Calculated properties

At the r2SCAN level, tetragonal HgRbP [P4/nmm] shows a formation energy of -0.21 eV/atom. At the WC level, Ti4GePN2 [P-6m2] shows a formation energy of -1.47 eV/atom. At the optB86b-vdW level, tetragonal Ni4CoFeMn6 [I4/mmm] (remark: doubtful: it includes the strain energy of another functional's geometry) shows a formation energy of 0.05 eV/atom. According to RPA@r2SCAN, cubic ZnNiTe [F-43m] has a formation energy of -0.24 eV/atom. According to r2SCAN+SOC, cubic Rh7Ti [Fm-3m] has a formation energy of -0.35 eV/atom. At the MACE-MPA-0 (machine-learned potential) level, cubic NbCaO3 shows a formation energy of -2.80 eV/atom. At the PBEsol level, AgHfVO5 [C2/c] shows a formation energy of -2.35 eV/atom. According to HSE06, tetragonal PbTe3 [P4/mmm] has a formation energy of -0.14 eV/atom. According to PET-OMat-S (machine-learned potential), LiNbPtZn [F-43m] has a formation energy of -0.46 eV/atom. At the PBEsol level, tetragonal GaCaBa [P4/nmm] shows a formation energy of -0.31 eV/atom. According to SOGGA, trigonal In2Al2PBi3 [P3m1] has a formation energy of 0.11 eV/atom. At the r2SCAN+D4 level, Zn3HgSe2STe [Pm] (remark: doubtful: it includes the strain energy of another functional's geometry) shows a formation energy of -0.60 eV/atom. According to PBEsol, cubic HgRb2Te [Fm-3m] has a formation energy of -0.72 eV/atom. According to r2SCAN, orthorhombic ordered Zr0.5Hf0.5N [Pmmn] has a formation energy of -1.92 eV/atom. At the vdW-DF-C09 level, SrVO2 [C2/m] shows a formation energy of -2.47 eV/atom. At the r2SCAN level, rhombohedral ordered Mg0.8Hg0.2S0.4Se0.6 [R3m] shows a formation energy of -1.28 eV/atom. At the HSE06 level, tetragonal Ga2CdS4 [P-42m] shows a formation energy of -0.78 eV/atom. According to rSCAN, hexagonal MoSc2B6 [P6/mmm] (remark: doubtful: it includes the strain energy of another functional's geometry) has a formation energy of -0.85 eV/atom. At the PBEsol level, monoclinic RuTa3CN3 [Pm] shows a formation energy of -0.75 eV/atom. According to PET-OMAD-S (machine-learned potential), tetragonal Cu2MgSiTe4 [I-42m] has a formation energy of -0.22 eV/atom. According to PBEsol, rhombohedral NaN3 (relaxed from R3m) has a formation energy of -0.18 eV/atom. Experimentally, it has a formation enthalpy of 21.7 kJ/mol (298.15 K). According to mBEEF, tetragonal AuLaO [P4/nmm] has a formation energy of -2.46 eV/atom. According to LAK, monoclinic FrBr2 [C2/m] (remark: doubtful: it includes the strain energy of another functional's geometry) has a formation energy of -1.48 eV/atom. At the r2SCAN+SOC level, CaPt2Sn [P4/mmm] shows a formation energy of -0.63 eV/atom. According to PET-OMat-S (machine-learned potential), hexagonal GaPtMn [P63/mmc] has a formation energy of -0.45 eV/atom. According to LDA, Pb2Fe2OS2F2 [I4/mmm] (remark: doubtful: it includes the strain energy of another functional's geometry) has a formation energy of -1.25 eV/atom. At the optB86b-vdW level, orthorhombic MnHf2N [Cmcm] (remark: doubtful: it includes the strain energy of another functional's geometry) shows a formation energy of -0.90 eV/atom. According to PBEsol, Li3TaTe4 [P-43m] has a formation energy of -0.59 eV/atom. According to r2SCAN, Cu2ZnSnSe4 [I-42m] has a formation energy of -0.47 eV/atom. When Cu2ZnSnSe4 (I-4) is measured, the formation enthalpy is -392 kJ/mol (calorimetry of direct synthesis from the elements). At the RPA@r2SCAN level, NaAlSnS4 [I-4] shows a formation energy of -1.12 eV/atom. At the HSE06 level, monoclinic Ga11Al [Cm] shows a formation energy of 0.08 eV/atom. According to AM05, rhombohedral Al5In2Sb4As3 [R3m] (remark: doubtful: it includes the strain energy of another functional's geometry) has a formation energy of -0.16 eV/atom.